First-principles data

Formula & Symmetry & Case & Functional & Remark & Calculated smallest direct band-gap energy E_g,dir [eV] & measured \\
\hline
SrMgF4 & P21 & on the r2SCAN structure & G₀W₀@HSE06 & - & 12.12 & - \\
BaTm2CuO5 & Pnma & - & r2SCAN0 & 4f levels left out & 5.28 & - \\
GdScO3 & Pnma & - & revPBE & - & 3.27 & - \\
SnCu₂Tl₂S₄ & Ibam & - & BEEF-vdW & - & 0.78 & - \\
FeGa3 & P42/mnm & on the r2SCAN structure & CAM-B3LYP & - & 3.88 & - \\
tolbachite (CuCl₂) & C2/m & - & B3LYP & it relaxed far from the starting structure & 3.07 & - \\
BiTlTe₂ & R3̄m & r2SCAN+rVV10 optimized structure & r2SCAN0 & - & 1.33 & - \\
Hg₃Tl₂S₄ & C2/c & r2SCAN+rVV10 optimized structure & DD-RSH-CAM with spin-orbit coupling & - & 2.39 & - \\
wurtzite AlN & P63mc & on the r2SCAN structure & G₀W₀@HSE06 & - & 6.65 & band gap 6.3 eV (direct) \\
B₆P & R3̄m & - & HSE06 & - & 3.50 & - \\
ZnBaOS & Cmcm & r2SCAN-optimized structure & B3LYP & - & 4.04 & - \\
rocksalt PbTe & Fm3̄m & - & SCAN & - & 0.91 & smallest direct gap 0.32 eV (rocksalt, 300 K, direct) \\
Ba₂B₆O₁₃H₄ & P2₁ & r2SCAN-optimized structure & HSE06 with spin-orbit coupling & - & 7.23 & - \\
SrHI₃O₉ & P2₁/c & r2SCAN-optimized structure & HISS & - & 5.26 & - \\
Os2Si3 & Pbcn & - & PBE0 & - & 2.13 & band gap 2.3 eV (direct, approximate) \\
In₂Zn₂S₅ & R3m & - & PBE0 & - & 1.42 & band gap 2.65 eV (IIIa, 77 K, direct, E perpendicular to c, reflection) \\
langasite-type TaGa₃Sr₃Si₂O₁₄ & - & - & r2SCAN0 & - & 7.18 & - \\
defect chalcopyrite HgIn2Te4 & I-4 & on the r2SCAN+rVV10 structure & G₀W₀@r2SCAN & - & 1.45 & band gap 0.86 eV (defect chalcopyrite, 298 K, structure assignment uncertain) \\
ZnB₁₂O₂₄H₁₀ & P2₁/c & - & r2SCANh & - & 7.52 & - \\
galaxite (Al₂MnO₄) & - & - & HSEsol & - & 4.60 & - \\
MnBaO₃ & P6₃mc & - & HSE06 & - & 3.97 & - \\
Ag₅IO₆ & R3̄c & r2SCAN-optimized structure & mTASK & - & 0.81 & band gap 1.4 eV (optical) \\
LuLa₃Se₆ & Pnnm & r2SCAN+rVV10 optimized structure & CAM-B3LYP & - & 3.66 & band gap 1.26 eV (powder, diffuse reflectance) \\
pyrophanite (TiMnO₃) & R3̄ & - & HSE06+D3 & D3 may have made this false & 3.67 & - \\